Task: estimate the r2SCAN result for KTi(CN₂)₂ in P-3m1.
Answer: density 2.66 g/cm³, energy above competing phases 161 meV/atom and cohesive energy 5.52 eV/atom

Q: What does r2SCAN+rVV10 give for CsCe(CO3)2 in C2/c?
A: The density is 4.30 g/cm³, the energy above competing phases is -41 meV/atom and the cohesive energy is 6.08 eV/atom.

Q: What does r2SCAN+rVV10 give for BiAs in C2/m?
A: The shear modulus is 16 GPa and the Young's modulus is 40 GPa.

Q: What does r2SCAN give for Nb₃NiSi₂ in I4/mmm?
A: The volume is 15.1 Å³/atom.

Q: What does r2SCAN give for MgB2C3 in C2/c?
A: The shear modulus is 110 GPa and the Young's modulus is 268 GPa.

Task: estimate the r2SCAN result for Ga3WN5 in Pca21.
Answer: density 7.90 g/cm³, energy above competing phases 112 meV/atom and cohesive energy 4.97 eV/atom

Q: What does HSE06 give for Cs₂Pt₄Zn₃ in Ibam?
A: The calculated band gap is 0.00 eV.

Q: What does r2SCAN+rVV10 give for Li₃CaCuTe₃ in P2₁/m?
A: The bulk modulus is 38 GPa.

Task: estimate the r2SCAN result for K₁₄(TeSe₂)(PO₄)₄(1-10) surface in P1 (remark: perhaps lowered by a distortion).
Answer: surface energy 0.39 J/m2

Q: What does r2SCAN+U give for Li5Fe3O8 in C2?
A: The bulk modulus is 112 GPa.

Q: What does r2SCAN+rVV10 give for RbPbI3 in Pnma?
A: The formation energy is -1.13 eV/atom.

Q: What does r2SCAN give for the (10-10) surface of FeIr2B in P63/mmc?
A: The surface energy is 2.23 J/m2.

Q: What does PBEsol+DMFT at 600 K with a fixed double counting give for Zr₄V₃CrAs₄ in P2₁/m?
A: The magnetic ions' share of the states at the poorer edge of the gap by DMFT, taken as 0 if there is no gap or a wide band sets it is 0.00 %.

Task: estimate the r2SCAN, harmonic result for Sc2Ti3N6 in C2/m.
Answer: lowest optical phonon at Γ (negative if imaginary) by r2SCAN -53 cm⁻¹, highest phonon at Γ without the LO shift by r2SCAN 705 cm⁻¹, lowest phonon among the waves that double the cell (negative if imaginary) by r2SCAN -93 cm⁻¹, most imaginary phonon (negative, or 0 if there is none) by r2SCAN -93 cm⁻¹ and top of the phonon spectrum by r2SCAN 745 cm⁻¹

Task: estimate the r2SCAN result for the (111) surface of Fr2AgBiBr6 in Fm-3m.
Answer: ionization energy 5.85 eV

Q: What does r2SCAN give for A15 Ti₃Pt (remark: the magnetic order is undecided)?
A: The net magnetic moment is 0.12 μB/atom.

Experiment gives Fe3O4 (Fd-3m) a volume of 10.57 Å³/atom (293 K, diffraction).
Task: estimate the r2SCAN+U result for Fe₃O₄ in C2/m.
Answer: volume 10.8 Å³/atom

Task: estimate the r2SCAN result for TlZn₂AuO₄ in R-3m.
Answer: volume 13.8 Å³/atom

Task: estimate the r2SCAN result for Zr₃Tl₂B₄ in P-3m1.
Answer: calculated band gap 0.00 eV

Task: estimate the r2SCAN result for MnZn₂(107) surface in I4/mmm.
Answer: work function 4.12 eV

Q: What does r2SCAN give for Cr₂Nb₈O₇ in I4/mmm?
A: The shear modulus is 139 GPa and the Young's modulus is 352 GPa.

Q: What does r2SCAN give for L12 Fe₃Al(110) surface?
A: The surface energy is 2.44 J/m2.

Task: estimate the r2SCAN result for SrZnSn in P63/mmc.
Answer: density 5.33 g/cm³, energy above competing phases -47 meV/atom, cohesive energy 2.80 eV/atom and states at Fermi level 0.13 per eV per atom

Q: What does r2SCAN give for CoGa4 in I4/mmm?
A: The largest atomic moment is 0.67 μB, the magnetisation is 0.00 T, the size of the spin polarisation at Fermi level is 0.00 % and the lead of parallel spins over the best other order is -8.7 meV per magnetic atom.

Q: What does r2SCAN give for Ir₂Si₃S₃ in R-3?
A: The net magnetic moment is 0.00 μB/atom.

Q: What does diffusion Monte Carlo on cohesion (with LDA's fixed nodes, against r2SCAN+rVV10) give for Be₄P₂S in P4₂/nmc?
A: The correction by diffusion Monte Carlo to the cohesive energy is -0.37 eV per atom.

Q: What does r2SCAN+rVV10 give for GeMoO₅ in P4/n (NSP calculation)?
A: The density is 4.81 g/cm³ and the cohesive energy is 5.36 eV/atom.

Q: What does r2SCAN+U+rVV10 give for W₂MoO₇ in P2₁ (remark: the magnetic order is undecided)?
A: The net magnetic moment is 0.40 μB/atom.

Q: What does PBEsol give for V₁₁Mn₈Al₅ in C2/m?
A: The calculated band gap is 0.00 eV.

Task: estimate the r2SCAN result for CaCo₂P₂ in P4/nmm.
Answer: volume 13.9 Å³/atom

Q: What does r2SCAN+rVV10 give for Si₂CO₆ in I4₁/a?
A: The net magnetic moment is 0.00 μB/atom.

Task: estimate the r2SCAN+rVV10 result for Li₁₁MgFe₁₂Se₁₂S₁₂ in P1.
Answer: net magnetic moment 0.02 μB/atom